Sr2TaO4 in I4/mmm, at 2 GPa / r²SCAN / a 3.990 angstrom / unit-cell parameter c 12.62 angstrom / D<sub>calc</sub> 6.945 g/cm^3 / average nearest-neighbor distance ⟨d<sub>NN</sub>⟩ 2.128 angstrom / Sr-site bond length averaged over the 9 nearest neighbours 2.735 angstrom
Sr2CaAu3Si6 in C2/m / optB86b-vdW (remark: doubtful: it includes the strain energy of another functional's geometry) / E<sub>form</sub> -0.3 eV/atom
α-BiFeO<sub>3</sub>, -3% biaxial strain in the (0001) plane, other dimensions held / LDA+U / magnetic moment per atom 0.0 Bohr magnetons per atom [experiment: BiFeO3 (perovskite): saturation moment per atom = 0.01 μB (in a saturating field, 5 K, weak ferromagnetism of canted antiferromagnet, epitaxial film, SQUID magnetometry)]
CGa<sub>2</sub>Mn<sub>2</sub>Y in P4/mmm, -3% uniaxial strain along [100] / PBEsol / magnetic moment per atom 0.3 Bohr magnetons per atom
In2O3 in C2/m / r²SCAN / cell volume per atom 13 Å3/atom [experiment: In2O3 (R-3c): volume = 12.61 Å³/atom (diffraction)]
alpha-O<sub>2</sub>Te in P4<sub>1</sub>2<sub>1</sub>2, -3% biaxial strain in the (110) plane / r²SCAN / out-of-plane strain normal to (110) 0.217 %
AlO<sub>4</sub>ScZn in R3m, -3.6% uniaxial strain along [0001] / rigid-ion Morse (force field) / cell volume per atom 11 Å3/atom
AlCV<sub>2</sub> MAX phase in P6<sub>3</sub>/mmc, -1.5% biaxial strain in the (11-20) plane / HISS / electronic density of states near the Fermi level (within about 0.2 eV) 0.363 states/eV per atom / strain energy 5.244 meV/atom / average in-plane stress (tensile positive) -5.805 GPa
BeBi<sub>4</sub>CdSn<sub>2</sub> in I-4 / r2SCAN+SOC (remark: doubtful: it includes the strain energy of another functional's geometry) / E<sub>form</sub> 0.1 eV/atom
AuCuSn in I4/mmm, +1% biaxial strain in the (001) plane / HSE06 / lowest q = 0 optical phonon frequency ν<sub>opt</sub> (minus sign if imaginary) 41.75 cm⁻¹
CdGaAsS in R3m / PBEsol / calculated minimum direct band gap 0.513 eV
Ne in Pm-3n / HSE06+BSE / binding energy E<sub>b</sub> of the lowest-energy direct exciton 3.970 eV / energy of the lowest optically active exciton 10.45 eV / n(589 nm) with excitonic effects 1.149 [experiment: Ne (solid): exciton binding energy = 4.22 eV (n=1 bulk exciton, J=3/2, gap minus n=1 energy)]
RbTeTl in R3m / PBEsol / cell volume per atom 42 Å3/atom
AgAu<sub>3</sub> in Cmmm / MACE-MPA-0 (machine-learned potential) / E<sub>form</sub> 0.0 eV/atom
PtSeSr<sub>2</sub> in P4/mmm / PBEsol / elastic stiffness coefficient c<sub>33</sub> 108.2 GPa / elastic stiffness coefficient c<sub>44</sub> 16.44 GPa / Poisson's ratio (Voigt–Reuss–Hill average) 0.274 / v<sub>L</sub> (polycrystal) 3.525 km s⁻¹ / transverse elastic wave velocity in the polycrystal 1.966 km s⁻¹ / Θ<sub>D</sub> (elastic) 212.4 K
Cu<sub>2</sub>LaO<sub>4</sub>Y in P-3m1, 1 + 1 superlattice / r²SCAN / cell volume per atom 17 Å3/atom
WC-type NNb in P-6m2, +3.6% shear strain between [11-20] and [0001] / HSE06 (remark: without LO-TO splitting) / highest-frequency Γ mode without LO–TO splitting 600 cm⁻¹
RaAg2Cl6 in Immm / HSE06 (remark: doubtful: it relaxed to a cell whose proportions differ from the given one's by over 8%) / E<sub>form</sub> -1.1 eV/atom
CCr<sub>2</sub>Ga in C2/m / RPA@PBEsol (remark: doubtful: it includes the strain energy of another functional's geometry) / E<sub>form</sub> -0.1 eV/atom
Mg<sub>5</sub>P<sub>4</sub>Sr in P-3m1 / r²SCAN / calculated energy gap 1.6 eV
Na2PdS2 in Immm / PBEsol / reciprocal of the direction-averaged inverse hole effective mass 1.155 m0 / Voigt–Reuss–Hill shear modulus 14.09 GPa / Hill-averaged Young's modulus 38.07 GPa / Poisson's ratio (Voigt–Reuss–Hill average) 0.351 / v<sub>L</sub> (polycrystal) 4.080 km s⁻¹
AuCoCu in P3m1, +1% biaxial strain in the (11-20) plane / r²SCAN / electronic density of states near the Fermi level (within about 0.2 eV) 0.662 states/eV per atom / avg. Fermi velocity v<sub>F</sub> 4.467 10⁵ m/s / spin polarisation in the vicinity of the Fermi level -59.21 % / max. atomic spin moment m<sub>s</sub> 2.067 μ_B / strain energy 1.912 meV/atom / average in-plane stress (tensile positive) 2.325 GPa
Ag<sub>2</sub>GeHgS<sub>2</sub>Se<sub>2</sub> in Fmm2 / r²SCAN / calculated minimum direct band gap 0.217 eV
Pd<sub>8</sub>Te in I4/mmm, +2% uniaxial strain along [001] / GFN1-xTB (tight binding) / lowest q = 0 optical phonon frequency ν<sub>opt</sub> (minus sign if imaginary) 82.95 cm⁻¹